Calculated properties

formula	space group	case	theory	remark	result	lab value
PdInSn intermetallic	R3m, #160	-	DFT (PBEsol)	-	density of states within about 0.2 eV of the Fermi energy 0.422 states/eV per atom; Fermi velocity averaged over the Fermi surface 7.592 10⁵ m/s	-
palladium lead phosphide (Pd7PbP2)	I4/mmm, #139	-	DFT (PBEsol)	doubtful	density of states within about 0.2 eV of the Fermi energy 0.414 states/eV per atom	-
hafnium aluminum gallium nitride (Hf6AlGaN)	P3m1, #156	-	HSE06 hybrid DFT	-	density of states within about 0.2 eV of the Fermi energy 0.600 states/eV per atom	-
SrAu4In2 intermetallic	I4/mmm, #139	-	DFT (PBEsol)	-	density of states within about 0.2 eV of the Fermi energy 0.308 states/eV per atom	-
B2 WMo	Pm-3m	-	r2SCAN meta-GGA	-	density of states within about 0.2 eV of the Fermi energy 0.469 states/eV per atom; Fermi velocity averaged over the Fermi surface 6.571 10⁵ m/s	-
tungsten silicide (W3Si2)	P4/mbm, #127	-	r2SCAN+D3(BJ)	-	density of states within about 0.2 eV of the Fermi energy 0.520 states/eV per atom	-
zirconium iridium silicide (ZrIr2Si)	Cmcm, #63	(010) in-plane biaxial strain of -2.25%	r2SCAN meta-GGA	-	density of states within about 0.2 eV of the Fermi energy 0.544 states/eV per atom; strain energy 23.86 meV/atom; average in-plane normal stress (+ tensile, − compressive) -11.03 GPa	-
UPd5Al2 intermetallic	I4/mmm, #139	(110) in-plane biaxial strain of +1.5%	DFT (PBEsol)	-	density of states within about 0.2 eV of the Fermi energy 1.148 states/eV per atom; electron spin polarization in an energy window around EF 78.84 %; strain energy 4.656 meV/atom; average in-plane normal stress (+ tensile, − compressive) 3.241 GPa	-
alpha-tin	-	shear strain of +4.5% between the [001] and [110] directions	WC	-	density of states within about 0.2 eV of the Fermi energy 0.091 states/eV per atom	-
LaPd6Pb intermetallic	P4/mmm, #123	-	WC	-	density of states within about 0.2 eV of the Fermi energy 0.264 states/eV per atom	-
AlB2-type CrB2	P6/mmm	-	DFT-LDA	-	density of states within about 0.2 eV of the Fermi energy 0.888 states/eV per atom; Fermi velocity averaged over the Fermi surface 2.885 10⁵ m/s; largest single-site spin moment (m_max) 0.000 μ_B	ordered moment 0.5 μB (hexagonal C32 (AlB2-type), single crystal, for Cr, neutron scattering)
tin silicide (Sn3Si2)	R-3m, #166	ε_biax = +2% in the (0001) plane, all other strains zero	vdW-DF-C09	-	density of states within about 0.2 eV of the Fermi energy 0.047 states/eV per atom; strain energy 9.141 meV/atom; average in-plane normal stress (+ tensile, − compressive) 2.357 GPa	-
Nb4Au3	P6/mmm	-	HSE06 hybrid DFT	-	density of states within about 0.2 eV of the Fermi energy 0.811 states/eV per atom; arithmetic mean of the Voigt and Reuss shear moduli 65.50 GPa; polycrystalline Young's modulus (Hill) 176.3 GPa; single-crystal elastic constant C11 275.1 GPa; single-crystal elastic constant C12 188.4 GPa; single-crystal elastic constant C13 116.9 GPa	-
Mn4PdNi intermetallic	Amm2, #38	-	BLYP	-	density of states within about 0.2 eV of the Fermi energy 1.163 states/eV per atom	-
Mo2 S3 Se3 Ta1	Cm, #8	(001) in-plane biaxial strain of +1%	r2SCAN+D3(BJ)	-	density of states within about 0.2 eV of the Fermi energy 0.317 states/eV per atom; strain energy 1.313 meV/atom; average in-plane normal stress (+ tensile, − compressive) 1.215 GPa	-
titanium nickel gallium nitride (Ti4NiGaN2)	P-6m2, #187	-1.5% [1-100] uniaxial strain	DFT-LDA	-	density of states within about 0.2 eV of the Fermi energy 0.730 states/eV per atom	-
Ba2Au4Zn3Ga intermetallic	P-4m2, #115	(001) in-plane biaxial strain of +1.5%	DFT (PBEsol)	-	density of states within about 0.2 eV of the Fermi energy 0.419 states/eV per atom; average in-plane normal stress (+ tensile, − compressive) 0.494 GPa	-
Mo2ReS4Se2	Cm	+1.5% biaxial strain in the (001) plane	mBEEF	doubtful: the average over energy may be far from the value at the Fermi level itself, and can even change the other way	density of states within about 0.2 eV of the Fermi energy 0.548 states/eV per atom	-
La2Cr2CSi2	I4/mmm	at 6 GPa	vdW-DF3-opt2	-	density of states within about 0.2 eV of the Fermi energy 0.901 states/eV per atom	-
Co4Cu5	I4/mmm	-	LDA (VWN)	-	density of states within about 0.2 eV of the Fermi energy 0.877 states/eV per atom; electron spin polarization in an energy window around EF -62.18 %; largest single-site spin moment (m_max) 1.533 μ_B	-
yttrium tungsten oxide (YWO4)	Cmmm, #65	(010) in-plane biaxial strain of -1.5%	DFT-LDA	-	density of states within about 0.2 eV of the Fermi energy 0.494 states/eV per atom; average in-plane normal stress (+ tensile, − compressive) -8.672 GPa	-
chromium manganese arsenide (CrMnAs2)	Pmn2_1, #31	ε_biax = +1% in the (100) plane, all other strains zero	r2SCAN meta-GGA	-	density of states within about 0.2 eV of the Fermi energy 0.624 states/eV per atom; electron spin polarization in an energy window around EF -17.68 %; largest single-site spin moment (m_max) 2.696 μ_B	-
manganese germanide (Mn3Ge)	P6_3/mmc, #194	-	DFT-LDA	-	density of states within about 0.2 eV of the Fermi energy 1.454 states/eV per atom; electron spin polarization in an energy window around EF 52.26 %; largest single-site spin moment (m_max) 1.210 μ_B	ordered moment 2.2 μB (for Mn, give or take 0.1, at 10 K, by polarised neutron diffraction, on a single crystal)
HfAg8 intermetallic	I4/mmm, #139	-	DFT (PBEsol)	-	density of states within about 0.2 eV of the Fermi energy 0.551 states/eV per atom	-